Computed values

crystal  symmetry  case  theory  remark  net spin moment [μB/atom]  expt.
cubic perovskite SrFeO3  Pm-3m  -  TPSS  -  0.7  saturation moment per atom = 0.7 μB (in a saturating field, 4 K, pulsed-field magnetization along [111])
La6IrO12  R-3  -  LDA+SOC  -  0.1  -
V2Cu3Pd3  C222, No. 21  -  PBEsol+SOC  not the ground state  0.3  -
Ti3Cu  Fm-3m, No. 225  keeping the Ti3Ir lattice  HSE12s  doubtful: the cells may be in different spin or electronic states, so their differences needn't come from the stated change  1.3  -
TiCl3  R-3, No. 148  at 3 GPa  r²SCAN  -  0.2  -
Cs2MnF2Cl4  I4/mmm, No. 139  -  WC  -  0.3  -
CrGeF6  R-3, No. 148  -  PBEsol+SOC  -  0.5  -
AgMnO2  C2/m, No. 12  biaxially strained by -2% in the (100) plane  optB86b-vdW+SOC  not the ground state  1.0  -
MnCo2AuN  P4/mmm  -  optPBE-vdW  -  1.2  -
ScRhNiLi  F-43m, No. 216  keeping the ScRhNiZn lattice  vdW-DF-cx  -  0.0  -
ordered MnFeHf0.5Zr0.5Si2  C222, No. 21  -  SOGGA  -  0.8  -
TiCoIrAl  Pmmm, No. 47  keeping the TiCoNiAl lattice  PBEsol+SOC  -  0.2  -
ScNb2Mn3  P4/mmm, No. 123  -  r²SCAN  doubtful: the run may have ended in a false, metastable or unconverged electronic or spin state  0.3  -
Ti3Cu2Al3  P3m1, No. 156  -  DFT-LDA  -  0.0  -
ZrCo2Zn  I4/mmm  on the lattice of VCo2Zn  GGA-PBEsol  -  0.0  -
W3Co  Pm-3n, No. 223  keeping the V3Co lattice  SCAN  -  0.3  -
NiCN2  R-3m, No. 166  biaxially strained by -1.5% in the (0001) plane  HSE  -  0.0  -
ErMnIr4  F-43m, No. 216  -  LDA+U+SOC  not the ground state  1.2  -
MnNiPdSe6  P312, No. 149  -  SCAN+rVV10  not the ground state  0.4  -
NiCo5  P2/m, No. 10  keeping the NiCu5 lattice  HSE  -  1.8  -
CrTiSiC3  P3m1, No. 156  keeping the WTiSiC3 lattice  HISS  -  0.3  -
Hf2Mn3Fe  R-3m, No. 166  -1% [0001] uniaxial strain  HSE  -  1.8  -
GdNiAs  P63/mmc, No. 194  keeping the LaNiAs lattice  PBEsol+SOC  -  2.4  -
Co2Ni3Ag  P4/mmm, No. 123  biaxially strained by +0.75% in the (001) plane  r²SCAN  -  1.0  -